First-principles data

At the HSE06 level, DySeF (P4/nmm, no. 129) (remark: 4f levels left out) shows a theoretical least direct gap of 1.76 eV.
In experiments on Bi2GeO5 (orthorhombic, Cmc21), the optical gap is 3.35 eV (powder, nanostructure, from absorption edge near 370 nm, nanosheet microflowers, UV-vis diffuse reflectance). At the r2SCAN level, Bi<sub>2</sub>GeO<sub>5</sub> (Cmc2<sub>1</sub>, no. 36) shows a theoretical least direct gap of 3.13 eV.
According to r2SCAN+U, Mg<sub>2</sub>MnCrO<sub>6</sub> (R3, no. 146) has a theoretical least direct gap of 0.53 eV.
Measurements on Zr0.5Ti0.5O2 (alloy, Pbcn) find a band gap of 3.65 eV (diffuse reflectance at room temperature). According to HSE06, ordered Zr<sub>0.5</sub>Ti<sub>0.5</sub>O<sub>2</sub> (I-4m2, no. 119) has a theoretical least direct gap of 4.06 eV.
At the HSE06 level, Tl<sub>2</sub>VOF<sub>5</sub> (Imm2, no. 44) shows a theoretical least direct gap of 3.04 eV.
At the HSEsol level, YHS (P6<sub>3</sub>/mmc, no. 194) shows a theoretical least direct gap of 2.70 eV, a density of 4.62 g/cm³ and an energy above competing phases of 13 meV/atom.
At the HSE06 level, O3-NaTiO2 (R-3m) shows a theoretical least direct gap of 2.13 eV and a density of 3.90 g/cm³.
At the r2SCAN level, Co3(BO3)2 (R3c) shows a theoretical least direct gap of 2.01 eV.
At the PBE level, KBaYCl<sub>6</sub> (P-31c, no. 163) shows a theoretical least direct gap of 5.12 eV.
At the r2SCAN0 level, magnesium fluorosilicate (MgSiF<sub>6</sub>) (I4/m, no. 87) shows a theoretical least direct gap of 11.58 eV, a density of 2.96 g/cm³ and an energy above competing phases of -68 meV/atom.
According to HSE06, potassium hexahydridoaluminate (K<sub>3</sub>AlH<sub>6</sub>) (P2<sub>1</sub>/c, no. 14) has a theoretical least direct gap of 4.09 eV.
Experiment gives NaBiS2 (alloy, Fm-3m) a band gap of 1.4 eV (nanostructure, optical absorption). According to HSE06, sodium bismuth sulfide (NaBiS<sub>2</sub>) (I4<sub>1</sub>/amd, no. 141) has a theoretical least direct gap of 1.30 eV.
At the LDA level, ZrCoAs (F-43m, no. 216) shows a theoretical least direct gap of 1.98 eV.
At the HSE06 level, Lu2S3 (Pnma) shows a theoretical least direct gap of 1.48 eV.
According to HSE06, K<sub>2</sub>LiLaBi<sub>2</sub> (P-4m2, no. 115) has a theoretical least direct gap of 1.42 eV.
At the HSE06 level, SrPb<sub>2</sub>(PF<sub>6</sub>)F<sub>5</sub> (P1, no. 1) shows a theoretical least direct gap of 6.69 eV.